r2SCAN gives Cu2CoSn in F-43m, No. 216 (using the Au2CoSn cell parameters) a magnetization M of 0.5 Bohr magnetons per atom. LDA gives CoNb in Pm-3m, No. 221 (using the CoV cell parameters) a N(E) within ~0.2 eV of EF of 1.539 states/eV per atom, a mean magnitude of the group velocity on the Fermi surface of 3.917 10⁵ m/s and a maximum site-projected spin moment of 0.000 Bohr magnetons. MACE-MPA-0 (machine-learned potential) predicts that Ni4Ga3Ge in R3, No. 146 has an E_f of -0.4 eV atom⁻¹. r2SCAN gives Nb4Ta3Mo2 in P-3m1, No. 164 (at 4 gigapascals) a cell length a of 4.613 angstrom, a lattice constant c of 8.326 angstrom, a density ρ of 11.97 g/cm³, a mean nearest-neighbour distance of 2.749 angstrom, a min. Nb–1NN distance of 2.755 angstrom and a maximum first-shell Nb–neighbour separation r_max of 2.841 angstrom. HSE06 gives LaCoGe3 in I4mm, No. 107 a theoretical E_gap of 0.0 eV. As measured, it has a band gap of 0 eV (a metal, no gap). LAK predicts that Sr4TiRuO8 in Cmmm, No. 65 has a magnetization M of 0.1 Bohr magnetons per atom. rev-vdW-DF2 gives Ag4SeF2 in I4/mmm, No. 139 an atomic volume of 21 Å³ per atom. HSE06+D3 predicts that S in C2/c, No. 15 (+0.75% isotropic strain within the (100) plane) has a maximum first-shell S–neighbour separation r_max of 2.054 angstrom and a strain along the (100) plane normal of -1.232 %. r2SCAN predicts that ilmenite-type ZnGeO3 has an orientationally averaged effective hole mass (harmonic average) of 2.121 m0. r2SCAN predicts that TaMoCN in P3m1, No. 156 (-1% isotropic strain within the (0001) plane) has a theoretical E_gap of 0.0 eV. PBEsol predicts that SrEu4Ag5 in P4/mmm, No. 123 (using the SrCa4Ag5 cell parameters) has a theoretical E_gap of 0.0 eV. r2SCAN+SOC gives Ge4Si7C in P3m1 an E_f of 0.2 eV atom⁻¹. HSE06 gives Ag2CdSnTeS2Se in Cm, No. 8 (+2.4% uniaxial deformation along [010]) a cell length a of 8.638 angstrom, a b lattice parameter of 8.506 angstrom, a lattice constant c of 7.436 angstrom, a density ρ of 5.327 g/cm³, a mean nearest-neighbour distance of 2.546 angstrom and a min. S–1NN distance of 2.445 angstrom. HSE06 gives Cs4Rb4ZnHgBi4 in C2/m, No. 12 (at 1 gigapascals) an atomic volume of 51 Å³ per atom. PBEsol gives MnCoFe2Ni2 in P2/m a magnetization M of 1.2 Bohr magnetons per atom. r2SCAN predicts that NbCrN in P4/nmm, No. 129 (-0.8% isotropic strain within the (100) plane) has an atomic volume of 11 Å³ per atom. Experiment gives unstrained NbCrN (P4/nmm) a volume of 11.36 Å³/atom (diffraction). LDA gives Pd4Ag2ZnCd in P4/mmm an atomic volume of 15 Å³ per atom. PBEsol gives Mo3Ga2 in P4/mbm, No. 127 (remark: without LO-TO splitting) an ω_max(Γ) of 332 cm⁻¹. MACE-MPA-0 (machine-learned potential) predicts that V3Cr4 in R-3, No. 148 has an isotropic shear modulus μ (Hill approximation) of 94.69 GPa, a VRH-averaged elastic modulus E of 252.0 GPa, a stiffness matrix element C11 of 365.9 GPa, a stiffness matrix element C12 of 172.5 GPa, a stiffness matrix element C13 of 205.2 GPa and a stiffness matrix element C33 of 335.3 GPa. r2SCAN gives CoRhAl in P3m1 (remark: doubtful) a stiffness matrix element C44 of 84.82 GPa, a Voigt-Reuss-Hill Poisson ratio ν_VRH of 0.260, a longitudinal wave velocity of the polycrystalline aggregate of 5.961 km/s, a transverse elastic wave velocity in the polycrystal of 3.396 km/s and a ΘD (elastic) of 474.6 K. r2SCAN gives Pb2MgWO6 in P21/c, No. 14 an E_onset (α = 10 μm⁻¹) of 3.396 eV, a R(589 nm) of 21.33 %, a 589 nm refractive index of 2.716, an extinction coefficient k at 589 nm of 0.000, a 193 nm refractive index of 2.198 and an extinction coefficient k at 193 nm of 1.388. r2SCAN predicts that NbW2Mo8 in C2/m, No. 12 has a cell length a of 10.01 angstrom, a b lattice parameter of 3.166 angstrom, a lattice constant c of 11.42 angstrom, a density ρ of 11.68 g/cm³, a mean nearest-neighbour distance of 2.726 angstrom and a lattice parameter β (conventional cell) of 105.3 degrees. HSE06+D3 gives C10H8N2 in P21/c, No. 14 (+3% uniaxial deformation along [001]) a maximum first-shell N–neighbour separation r_max of 1.169 angstrom. HSE06+D3 predicts that C4H6O2 in Fdd2 (at 2 GPa) has a theoretical lowest direct band-gap energy E_dir of 6.371 eV.